DFT results

Q: What does MACE-MPA-0 (machine-learned potential) give for Ru3RhCo3 in R3m?
A: The atomic volume is 13 A^3/atom.

Task: estimate the PBEsol result for rhombohedral Ti3SbTe6 in #148.
Answer: atomic volume 28 A^3/atom

Task: estimate the r2SCAN result for orthorhombic MoNbTi2Si4 in #47.
Answer: DOS within ~0.2 eV of E_F 0.483 states/eV per atom

In the lab, BeNaAs (P63/mmc) shows a = 3.82, c = 8.948 Å (diffraction) and a density of 3.16 g/cm³ (Ni2In type, directly measured density).
Task: estimate the r2SCAN result for hexagonal BeNaAs in #194.
Answer: unit-cell parameter a 3.814 Å, cell parameter along the c axis 8.888 Å, theoretical density 3.171 g/cm3, mean distance to the closest neighbouring atom 2.511 Å, smallest first-neighbour distance of arsenic 2.202 Å and maximum first-shell As–neighbour separation r_max 2.202 Å